{"compound": "As2In3P", "space_group": "P3m1", "method": "HSE06", "calculated smallest direct gap [eV]": 0.746, "experimental value": "As2In3P (alloy, F-43m): band gap = 0.7 eV (0 K, transmission edge and photoluminescence)"}
{"compound": "CuNa3O2", "space_group": "R-3c", "method": "PBE+U", "mean electron effective mass [m_e]": 0.64}
{"compound": "Li2NbO6Ta", "space_group": "R3", "system": "neutral antisite tantalum on the niobium sublattice, 40-atom supercell, elemental reference states", "method": "PBE", "formation energy [eV]": -0.59}
{"compound": "PbGe", "space_group": "F-43m", "system": "(110) surface, 6.8 Å film", "method": "PBE", "surface energy [J/m2]": 0.45}